Computed values

orthorhombic lanthanum gallium oxide (+3% shear strain between [001] and [010]) was studied in DD-RSH-CAM, where its computed band gap equals 6.72 eV. Measurements on unstrained LaGaO3 (orthorhombic perovskite, Pnma) find a band gap of 4.4 eV.
Within HISS, NiTa7 (P4/mmm) (on the lattice of TiTa7) is found to have a computed band gap of 0.00 eV.
Within HSE06+D3, hafnium molybdate (P-3m1, No. 164) is found to have a computed band gap of 4.88 eV.
Within r2SCAN+rVV10, In₂GaSb₂As (P3m1, No. 156) is found to have a computed band gap of 0.00 eV.
ZrPdGeSi (Pmn21) (on the lattice of ZrNiGeSi) was studied in GGA-PBEsol, where its computed band gap equals 0.00 eV.
Within HSE, BaCaS2 (R-3m) (on the lattice of SrCaS2) is found to have a computed band gap of 2.79 eV.
LiCaP (P-6m2) was studied in HSE, where its computed band gap equals 1.06 eV.
Na₂La₂SSe₃ (P3m1, No. 156) was studied in vdW-DF-cx, where its computed band gap equals 1.92 eV.
Li₃Cu (Pmm2, No. 25) was studied in DFT-LDA, where its computed band gap equals 0.00 eV.
Within GW (G0W0 from r2SCAN), montroydite (mercury monoxide) (+1% biaxial strain in the (001) plane) is found to have a computed band gap of 2.67 eV. Measurements on unstrained HgO (Pnma) find a band gap of 1.9 eV (powder).
Within HSE, Ba₂PbF₆ (Immm, No. 71) (+0.8% biaxial strain in the (010) plane) is found to have a computed band gap of 6.30 eV.
Within WC, TiMoGe₂Si₂ (F222, No. 22) is found to have a computed band gap of 0.00 eV.